Benchmark for SmTl (P4/mmm)

Volume
- calculated, PBE: 28.72 Å³/atom
- calculated, r²SCAN+rVV10: 27.73 Å³/atom
- calculated, r2SCAN: 28.11 Å³/atom
- expt.: 27.63 Å³/atom (diffraction)